Calculated properties

[revTPSS] tetragonal ordered InP0.5As0.5 in P-4m2: average volume per atom = 27.2 Å³ per atom
[GGA-PBEsol] CrCS in Pmn21, -1.5% uniaxial strain along [001]: electronic DOS in a window of about ±0.2 eV centered on the Fermi energy = 0.634 states/eV per atom, strain energy = 2.513 meV per atom, σ (uniaxial, tension positive) = -4.779 GPa
[PET-MAD-S 1.6 (machine-learned potential)] Co6Nb7 mu phase, uniaxially strained by +0.5% along [0001]: average volume per atom = 14.3 Å³ per atom
[GGA-PBE] tetragonal TaLi2AsO6 in P4/m (remark: without LO-TO splitting): maximum zone-center phonon frequency (no LO-TO splitting) = 852 cm^-1
[GGA-PBEsol] GaSe (gallium monoselenide), atomically thin sheet, +1% uniaxial strain along the shortest lattice vector (remark: without LO-TO splitting): maximum zone-center phonon frequency (no LO-TO splitting) = 311 cm^-1
[GGA-PBEsol] cubic Ge3N4 (trigermanium tetranitride) in I-43d: relative energy vs. the P63/m polymorph = 44.83 meV per atom
[LDA] orthorhombic Zr3CN2 in Immm, uniaxially strained by -2% along [001]: electronic DOS in a window of about ±0.2 eV centered on the Fermi energy = 0.280 states/eV per atom
[PET-OMat-S (machine-learned potential)] tetragonal ZnNi, uniaxially strained by +3% along [100]: strain energy = 2.915 meV per atom, σ (uniaxial, tension positive) = 2.341 GPa
[SevenNet-l3i5 (machine-learned potential)] Ta6BSi2 in P-62m: wavenumber of the lowest-lying optical phonon at the Brillouin zone centre (negative if imaginary) = 86.31 cm^-1
[PET-OMat-S (machine-learned potential)] zinc-blende ZnS in F-43m, +1.5% biaxial strain in the (001) plane: average volume per atom = 20.5 Å³ per atom [experimental value: unstrained ZnS (F-43m): volume = 20.51 Å³/atom (diffraction)]
[r2SCAN+D3(BJ)] Bi4TeSe in P-3m1: average volume per atom = 32.5 Å³ per atom
[GGA-PBE] hexagonal NiNb4Dy9 in P63/mmc: average volume per atom = 25.7 Å³ per atom
[GGA-PBE] trigonal Pb3SiS in P3m1, at 2 GPa: electronic DOS in a window of about ±0.2 eV centered on the Fermi energy = 0.532 states/eV per atom
[vdW-DF-cx] fluorite-type magnesium difluoride, uniaxially strained by -3% along [110]: average volume per atom = 10.3 Å³ per atom [experimental value: unstrained MgF2 (P42/mnm): volume = 10.88 Å³/atom (diffraction)]
[r²SCAN] orthorhombic TiSi2O6 in C222, +0.75% (001) biaxial strain (remark: doubtful): electron effective mass = 3.65 m₀
[PW91] high quartz (silicon(IV) oxide), uniaxially strained by +1.5% along [1-100]: calculated min. direct gap = 5.894 eV [experimental value: unstrained SiO2 (P42/mnm): optical gap = 8.75 eV (single crystal, 290 K, optical absorption threshold)]